Simulation summary

compound & space group & theory & cell volume per atom [Å³/atom] & experimental value \\
\hline
C3H5ClCu2N4S & No. 15 & r2SCAN+rVV10 & 11.8 & volume = 12.43 Å³/atom (296 K, diffraction) \\
CaLaAl & No. 12 & r²SCAN & 30.9 & - \\
Na3Li3Sc2F12 & No. 230 & r²SCAN & 12.2 & volume = 12.52 Å³/atom (diffraction) \\
Y2AuAl & No. 38 & r²SCAN & 24.3 & - \\
ordered SrSe0.75S0.25 & No. 13 & r2SCAN+rVV10 & 29.6 & - \\
Cu4CdZnSn2S8 & P-42m & r²SCAN & 20.5 & - \\
Pd7Zn & No. 139 & r²SCAN & 14.7 & - \\
Ca4Pd & No. 141 & r²SCAN & 35.4 & - \\
Pr3Rh4Sn13-type Yb3Co4Ge13 & - & r²SCAN & 16.5 & - \\
Ba3As2 & No. 167 & r2SCAN+rVV10 & 43.4 & - \\
LaWN3 & P4mm & r²SCAN & 13.4 & - \\
CaIr3Ge7 & R-3c & r²SCAN & 16.9 & - \\
Mg5CuAg2 & No. 55 & r²SCAN & 18.3 & - \\
CaCo6Ga6 & No. 71 & r²SCAN & 13.8 & - \\
MgPtTe2 & No. 71 & r2SCAN+rVV10 & 26.9 & - \\
AgAu8Ga2 & No. 12 & r²SCAN & 17.4 & - \\
CaMgPBr & R-3m & r2SCAN+rVV10 & 25.4 & - \\
Rb2Al2As2O7 & No. 164 & r²SCAN & 17.2 & - \\
CsAlTe2 & No. 15 & r2SCAN+rVV10 & 40.0 & - \\
Y7SbAs5 & No. 63 & r2SCAN+rVV10 & 25.9 & - \\
ScNb3Fe8 & R3m & r²SCAN & 13.9 & - \\
Cs2CoPdO4 & No. 12 & r2SCAN+U+rVV10 & 22.1 & - \\
Ba2MgPt2In3 & No. 8 & r²SCAN & 26.8 & - \\
Y2Se2S & C2/m & r2SCAN+rVV10 & 28.1 & - \\